Simulation summary

Formula	Space group	System	Method	Remark	Energy of formation [eV per atom]	measured
selenium monosulfide	P1, no. 1	ordering with P1 symmetry, 33% of pairs unlike	PBEsol+D3	-	-0.06	-
La2ScFeO6	Pm, no. 6	-	DFT (PBEsol)	-	-2.97	-
In2CN	P4/mmm	-	DFT (PBE)	-	0.91	-
MgScLuGe2	Cmmm	-	DFT (PBEsol)	-	-0.75	-
Pb2BiTaO6	P4/mmm, no. 123	-	DFT-LDA	-	-1.80	-
GeVCSn	P3m1, no. 156	-	r2SCAN meta-GGA	doubtful: it includes the strain energy of another functional's geometry	0.42	-
In3AlP2As2	C2, no. 5	-	r2SCAN meta-GGA	-	-0.45	-
Sc2InGaO6	R3, no. 146	-	DFT (PBE)	-	-2.54	-
LiKF2	P4/mmm	-	DFT (PBE)	-	-2.56	-
Ti2VCN2	Imm2, no. 44	-	DFT (PBEsol)	-	-1.44	-
HfTi3Si4	Pmm2	-	DFT (PBE)	-	-0.49	-
SrCa	Pm-3m, no. 221	-	DFT (PBE)	doubtful: it includes the strain energy of another functional's geometry	0.03	-
CsCl-type PdIn	-	-	r2SCAN+SOC	doubtful: it includes the strain energy of another functional's geometry	-0.55	formation enthalpy = -122.8 kJ/mol (powder, 320 K, liquid-tin solution calorimetry)
Pd3Al	Pm-3m, no. 221	-	r2SCAN meta-GGA	doubtful: it includes the strain energy of another functional's geometry	-0.61	-
Ge2SbGaTe5	P3m1, no. 156	-	rSCAN	doubtful: it includes the strain energy of another functional's geometry	-0.08	-
PbFe2HfO6	R32, no. 155	-	revTPSS	doubtful: it includes the strain energy of another functional's geometry	-1.67	-
LaYGa2O6	I-42m, no. 121	-	r2SCAN meta-GGA	-	-2.93	-
YScInN3	P3m1	-	DFT-LDA	doubtful: it includes the strain energy of another functional's geometry	-1.44	-
ScTaGeO	P-6m2	-	TPSS	doubtful: it includes the strain energy of another functional's geometry	-1.13	-
Ge11C3	Cm	-	r2SCAN meta-GGA	-	0.40	-
Sc4YInN6	Pm, no. 6	-	r2SCAN meta-GGA	doubtful: it includes the strain energy of another functional's geometry	-1.73	-
LiMg6GaO8	P4/mmm, no. 123	-	DFT (PBEsol)	doubtful: it includes the strain energy of another functional's geometry	-2.55	-
CoHfF6	Fm-3m, no. 225	-	DFT (PBEsol)	-	-2.94	-
Hf3ZrC2N2	P4mm, no. 99	-	MACE-MPA-0 (machine-learned potential)	-	-1.44	-